When La3PtPd8 (R-3m) is calculated with HSE, the volume is 19.3 Å³ per atom. When tetragonal AgNb2 (No. 139) is calculated with r²SCAN, the volume is 17.7 Å³ per atom. We ran r²SCAN on hexagonal Ga2V (No. 180) and found that its volume is 14.8 Å³ per atom. When triclinic Mo2MgCaN6 (No. 1) (-2% (010) biaxial strain) is calculated with r²SCAN, the volume is 13.7 Å³ per atom. As measured, NaHF2 (R-3m) has a volume of 11.98 Å³/atom (diffraction). When rhombohedral sodium bifluoride (No. 166) is calculated with GGA-PBEsol, the volume is 12.1 Å³ per atom. We ran GGA-PBEsol on orthorhombic In4AuPd5 (No. 71) and found that its volume is 18.5 Å³ per atom. We ran SCAN on trigonal Ga2In4P3As3 (No. 156) and found that its volume is 25.0 Å³ per atom. We ran rVV10 on C10H6Br2AgI4N2 (P-1) and found that its volume is 18.1 Å³ per atom. When orthorhombic YGe3 (No. 63) is calculated with PET-MAD-S 1.6 (machine-learned potential), the volume is 20.6 Å³ per atom. When tetragonal CuW5 (No. 123) is calculated with r²SCAN, the volume is 15.2 Å³ per atom. We ran MACE-MPA-0 (machine-learned potential) on Ni2In-type NiMnSi and found that its volume is 11.5 Å³ per atom. We ran GGA-PBEsol on trigonal Cd6Se5Te (No. 164) and found that its volume is 23.1 Å³ per atom. We ran GGA-PBEsol on monoclinic CrInO2 (No. 12) and found that its volume is 12.4 Å³ per atom. We ran PET-MAD-S 1.6 (machine-learned potential) on hexagonal GaInLa6 (No. 187) (at p = 3 GPa) and found that its volume is 29.0 Å³ per atom. When HfTiAsSb (P3m1) (P3m1 order with 38% unlike pairs) is calculated with r²SCAN, the volume is 20.6 Å³ per atom. When rhombohedral Cu3Rh2 (No. 166) is calculated with r²SCAN, the volume is 12.6 Å³ per atom. When Mg3Zn3Se5Te (P3m1) is calculated with r²SCAN, the volume is 25.5 Å³ per atom. When tetragonal Hg3SnSe4 (No. 121) (uniaxial strain ε = +2% along [100]) is calculated with r²SCAN, the volume is 31.7 Å³ per atom. When tetragonal KCoBa2N (No. 123) is calculated with HSE, the volume is 27.1 Å³ per atom. When monoclinic Sn5Co2Y4 (No. 12) is calculated with MACE-MPA-0 (machine-learned potential), the volume is 23.5 Å³ per atom. When triclinic C18H4F4N4O4 (No. 2) is calculated with r2SCAN+D3(BJ), the volume is 11.0 Å³ per atom. When Rb2Ag2HfTe4 (C2/m) (-1% biaxial strain in the (001) plane) is calculated with PET-OMat-S (machine-learned potential), the volume is 32.3 Å³ per atom. When AgCu2PS4 (I-42m) is calculated with PBE0, the volume is 18.7 Å³ per atom. We ran r²SCAN on orthorhombic Hf3SiO (No. 63) and found that its volume is 15.7 Å³ per atom. When AgSb2S4 (R-3m) is calculated with SCAN+rVV10, the volume is 22.1 Å³ per atom. We ran GGA-PBEsol on cubic SnAgNi2 (No. 216) and found that its volume is 14.3 Å³ per atom. We ran r²SCAN on cubic AuHf3N (No. 221) (-1% (110) biaxial strain) and found that its volume is 16.7 Å³ per atom. When monoclinic HfIn2Br2I4 (No. 12) (-3% (100) biaxial strain) is calculated with GGA-PBEsol, the volume is 34.5 Å³ per atom. We ran MACE-MPA-0 (machine-learned potential) on monoclinic GaMgF5 (No. 15) and found that its volume is 12.5 Å³ per atom. When tetragonal FeNb4Ta3 (No. 123) (AFM stacking of FM (100) layers) is calculated with GGA-PBEsol (remark: doubtful: differences from other cells or methods may come from unequal k-meshes, smearings or other settings), the volume is 16.6 Å³ per atom. When Co2N (Pnnm) is measured, the volume is 9.52 Å³/atom (diffraction). We ran SCAN on tetragonal dicobalt nitride (No. 136) and found that its volume is 9.0 Å³ per atom. We ran HSE on rhombohedral Al4Pt2V (No. 166) (remark: not the ground state) and found that its volume is 15.5 Å³ per atom.